Task: estimate the MACE-MPA-0 (machine-learned potential) result for tetragonal Nb₂FePd [P4/mmm, No. 123].
Answer: bulk modulus B0 176 GPa

Task: estimate the r2SCAN+D3(BJ) result for a sheet of Zr4Se3Te5 [Pm] (2 layers).
Answer: energy of cleavage 0.36 J m⁻²

Task: estimate the DFT-PBEsol result for orthorhombic Ge₅Si₇ [Pmm2, No. 25].
Answer: bulk modulus B0 83 GPa

Q: What does DFT (LDA) give for hafnium-site niobium (NbHf) in orthorhombic HfWSi [Pnma, No. 62] (1 out of 8)?
A: The average DOS within approximately ±0.4 eV of the Fermi level is 0.447 states/eV per atom.

Task: estimate the vdW-DF3-opt1 result for a Bi substitutional on Ir in TaIrSi [Pnma, No. 62] (1 in every 8 substituted).
Answer: average DOS within approximately ±0.4 eV of the Fermi level 0.449 states/eV per atom

Task: estimate the DFT-HSE06 result for cubic CsCdCl₃ [Pm3̄m, No. 221].
Answer: calculated widest band gap in the vicinity of the Fermi level 3.135 eV and calculated gap between the highest occupied and lowest unoccupied levels 3.135 eV
Experiment gives CsCdCl3 (P63/mmc) an optical gap of 4.75 eV (optical absorption).

Task: estimate the AM05 result for chalcopyrite LiGaSe₂ (remark: doubtful: it includes the strain energy of another functional's geometry).
Answer: formation energy -0.88 eV/atom

Task: estimate the HSE06@PBE result for the (112̄0) surface of trigonal Zn₃S₂Se [P3m1, No. 156] (3.9 Å thick film).
Answer: calculated minimum direct band gap 3.826 eV

Task: estimate the TASK result for nitrogen-site phosphorus (PN) (site 4 of 5) in triclinic RbCN₅O₂ [P1, No. 1] (1 out of 20).
Answer: calculated widest band gap in the vicinity of the Fermi level 2.772 eV and calculated gap between the highest occupied and lowest unoccupied levels 2.772 eV

Q: What does SOGGA give for tetragonal MgCdSn₈Te₁₀ [P4/m, No. 83] (remark: doubtful)?
A: The average DOS within approximately ±0.4 eV of the Fermi level is 0.155 states/eV per atom.

Q: What does DFT-HSE06 give for cubic Fe₉S₈ [Fm3̄m, No. 225]?
A: The largest local spin magnetic moment μ_spin is 3.011 μ_B.

Task: estimate the DFT-r2SCAN result for tetragonal TiV [P4/nmm, No. 129].
Answer: average DOS within approximately ±0.2 eV of the Fermi level 1.499 states/eV per atom and ⟨vF⟩ 2.904 10⁵ m/s

Task: estimate the DFT (LDA) result for a freestanding sheet of bismoclite (BiOCl) (layer count 2).
Answer: CBM effective mass 0.26 m0

Q: What does r2SCAN+D3(BJ)+SOC give for a neutral phosphorus-site vacancy (VP) (next to 1 Al and 3 In) in trigonal InAl₅N₃P₃ [P3m1, No. 156] (48-atom simulation cell)?
A: The average DOS within approximately ±0.4 eV of the Fermi level is 0.084 states/eV per atom.

Q: What does HISS+SOC give for a freestanding sheet of monoclinic GaBNP [C2/m, No. 12] (layer count 3)?
A: The conduction band minimum below the vacuum level is 3.66 eV.

Q: What does WC give for tellurium-site arsenic (AsTe) (next to 1 Cd, 2 Mg and 1 Zn) in monoclinic MgCdZn₂Te₄ [Pm, No. 6] (12.5% As doping) (remark: doubtful)?
A: The net spin magnetization integrated over the cell is 0.079 μ_B and the largest local spin magnetic moment μ_spin is 0.025 μ_B.